Within LDA, BaMg2Ge2 [I4/mmm] is found to have a cell volume per atom of 23.5 Å³/atom. Experimentally, BaMg2Ge2 (I4/mmm) has a volume of 24.71 Å³/atom (diffraction).